{"compound": "Mn2ZrGe4O12", "space_group": "P4/nbm, no. 125", "method": "r2SCAN+U shifted to the HSE06 gap", "n(0)": 1.86, "clamped-ion dielectric permittivity ε(∞)": 3.46, "index of refraction at 589 nm": 1.89, "birefringence Δn at long wavelengths": 0.006, "birefringence at 589 nm": 0.006, "V-number": 39}
{"compound": "AuInZrTe3", "space_group": "P21/m", "method": "r2SCAN shifted to the HSE06 gap+SOC", "n(0)": 4.56, "clamped-ion dielectric permittivity ε(∞)": 20.8, "index of refraction at 589 nm": 4.00, "birefringence Δn at long wavelengths": 0.860, "birefringence at 589 nm": 0.459, "photon energy hν at the 1 per micron onset of direct absorption [eV]": 0.39}
{"compound": "LiInMo3O8", "space_group": "P3m1", "method": "r2SCAN+U shifted to the HSE06 gap", "n(0)": 2.62, "clamped-ion dielectric permittivity ε(∞)": 6.86, "index of refraction at 589 nm": 2.83, "birefringence Δn at long wavelengths": 0.546, "birefringence at 589 nm": 0.726, "photon energy hν at the 1 per micron onset of direct absorption [eV]": 2.68}
{"compound": "matlockite-type strontium fluorobromide", "space_group": "P4/nmm, no. 129", "method": "r2SCAN shifted to the HSE06 gap", "n(0)": 1.75, "clamped-ion dielectric permittivity ε(∞)": 3.07, "index of refraction at 589 nm": 1.78, "birefringence Δn at long wavelengths": 0.026, "birefringence at 589 nm": 0.027, "V-number": 45, "experiment": "refractive index 1.711 (powder, at 589 nm, along c, grain immersion in white light)"}